We ran r²SCAN on BeNiVTi (F-43m) and found that its volume is 12 Å³ per atom. Measurements on PbF2 (Fm-3m) find a volume of 17.46 Å³/atom (diffraction). When PbF2 (P-3m1) is calculated with PBE, the volume is 16 Å³ per atom. We ran PBE on Co2HgO4 (Pmma) and found that its density ρ is 6.74 g/cc, its ΔE vs. competing phases is 7 meV per atom, its cohesive energy (E_coh) is 4.07 eV per atom and its D(E_F) is 0.63 per eV per atom. We ran r²SCAN on ordered Zr0.5Ti0.5O2 (I4_1/a) and found that its net spin moment is 0.0 Bohr magnetons per atom. We ran r²SCAN on double perovskite Cs2BiInBr6 (Fm-3m) and found that its E_f is -1.4 eV per atom. We ran r2SCAN+rVV10 on NaLaZr2O6 (R3) and found that its volume is 13 Å³ per atom. We ran r²SCAN on MgZrF6 (Imm2) and found that its E_f is -3.9 eV per atom. We ran PBE on Be5SiB3 (Imm2) and found that its shear elastic modulus is 163 GPa and its Young's modulus (Y) is 363 GPa. We ran PBE on Ga2Mn6HfGe4 (P6/mmm) and found that its density ρ is 8.46 g/cc, its ΔE vs. competing phases is 12 meV per atom, its cohesive energy (E_coh) is 4.08 eV per atom and its D(E_F) is 0.50 per eV per atom. When EuCo2Os2B4 (P-4) is calculated with PBE, the maximum local moment m_max is 6.51 μB, the μ_0M is 0.00 T, the absolute spin polarisation at the Fermi level is 0.0 % and the energy advantage of parallel spin alignment over the best alternative arrangement is -1 meV per magnetic atom. When BeCN2 (Pc) is calculated with r2SCAN+rVV10, the density ρ is 2.31 g/cc and the cohesive energy (E_coh) is 5.92 eV per atom. We ran HSE06 on α-zirconium nitride iodide and found that its theoretical band-gap energy is 2.2 eV.